First-principles data

the Y2MgGe2(110) surface (space group P4/mbm, tetragonal) was studied in PBEsol, where its work function equals 3.41 eV.

Within HSE06, RhGa15Bi8P8 (space group C2, monoclinic) (remark: without spin-orbit coupling) is found to have a calculated band-gap energy of 0.08 eV.

A neutral vacancy on the Pt sublattice (VPt) in Ba4Pt (space group P2/m, monoclinic) (Pt-rich regime) was studied in r2SCAN+rVV10, where its energy of formation equals 2.11 eV.

A Fe-for-Al substitution (FeAl) in AgHg2AlS4 (space group I-42m, tetragonal) was studied in the study of a defect (r2SCAN, against HSE06's band edges), where its formation energy of the defect with the Fermi level at mid-gap, under growth conditions that favour it equals 0.27 eV.

Cs2HfO3 (space group Cmcm, orthorhombic) was studied in HSE06, where its calculated smallest valence-to-conduction band separation at the same k-point equals 5.40 eV, its calculated band gap including spin-orbit coupling equals 5.35 eV, its mass density equals 6.27 g/cm³ and its energy relative to the most stable decomposition products equals -59 meV atom⁻¹.

the LiPd5Bi2(100) surface (space group Pmma, orthorhombic) was studied in r2SCAN, where its adsorption energy of intact CH4 (r²SCAN) equals -0.10 eV.

Within HSE06 without dispersion (on r2SCAN+rVV10's structures), SnO (space group Pmn21) (scheme: MBD-FI, parts: layers) is found to have an exfoliation energy E_exf at the HSE06 level with no vdW term of 4.3 meV/Å².

Within r2SCAN, TiTa3N6 (space group P2_1/m, monoclinic) is found to have an E_surf for the lowest-energy termination of the most easily formed face of 0.80 J m-2 and a work function Φ for the most stable facet and termination of 4.31 eV.

LaCu2O4 (space group C2/c) was studied in HSE06, where its calculated smallest valence-to-conduction band separation at the same k-point equals 2.13 eV, its mass density equals 6.52 g/cm³ and its energy relative to the most stable decomposition products equals 9 meV atom⁻¹.

Hf2TaMn3 (space group P6_3/mmc, hexagonal) (pair: Mn Ta) was studied in PET-OMATPES, in a cluster expansion on structures that the potential relaxed and DFT didn't (remark: not scaled to DFT), where its antisite defect fraction x_AS(1000 K) from a DFT-scaled MLFF cluster expansion equals 75 % and its ordering energy from an MLIP-based cluster expansion, scaled to DFT equals 15 meV atom⁻¹.

the Th2Zn17(0001) surface (space group R-3m, rhombohedral) was studied in r2SCAN (remark: on the ThZn3 side of (0001), with the saddle 0.30 eV below the gas), where its r2SCAN activation energy for N2 dissociation from the gas phase equals 0.00 eV.

Within r2SCAN, Tl16Hg7TcTe16 (space group P1) is found to have a net magnetic moment μ of 0.00 Bohr magnetons per atom.

Ta2VSe2S4 (space group C2/m) was studied in r2SCAN+rVV10, where its net magnetic moment μ equals 0.00 Bohr magnetons per atom.

alpha-Mg3Bi2 (space group P-3m1, trigonal) was studied in r2SCAN, where its net magnetic moment μ equals 0.00 Bohr magnetons per atom.

TiNbGaC (space group P-3m1, trigonal) was studied in r2SCAN, where its cell volume per atom equals 14.0 Å3/atom.

ordered Mg0.5Zn0.5S (space group P-4m2, tetragonal) was studied in the study of doping limits (r2SCAN+rVV10, against HSE06's band edges), where its E_C − E_F at the n-type doping limit equals 0.107 eV and its p-type dopability limit above the valence band edge equals 0.16 eV.

A neutral vacancy on the Se sublattice (VSe) in PtSnSe (space group P2_13, cubic) (Se-rich regime) was studied in r2SCAN+rVV10, where its energy of formation equals 3.27 eV.

Within PBEsol, ScCoSi (space group Pnma, orthorhombic) is found to have a cell volume per atom of 14.2 Å3/atom.

Within r2SCAN, the Ti3NiC(011) surface (space group Cmcm, orthorhombic) (spin polarization neglected) is found to have a γ_surf of 2.17 J m-2.

Within r2SCAN, TaAs (space group I4_1md, tetragonal) is found to have an E_surf for the lowest-energy termination of the most easily formed face of 1.80 J m-2.

the NaAg3HfS4(100) surface (space group P-43m, cubic) was studied in r2SCAN, where its γ_surf equals 0.44 J m-2.

Within r2SCAN+rVV10, normal spinel MgAl2O4 is found to have a cell volume per atom of 9.4 Å3/atom. In the lab, it shows a volume of 9.45 Å³/atom (diffraction).

Within r2SCAN, the Fe2MnGe(110) surface (space group Fm-3m, cubic) (remark: on (110), N next to Mn, H to Fe and Mn) is found to have a dissociation barrier of adsorbed NH3 (r2SCAN) of 1.05 eV, a r2SCAN activation energy for NH3 dissociation from the gas phase of 0.13 eV and a transition-state energy E_TS for dissociative adsorption of NH3 (r²SCAN) of 0.131 eV.

the MgCd2Se3(132) surface (space group Imm2, orthorhombic) was studied in r2SCAN, where its γ_surf equals 0.43 J m-2.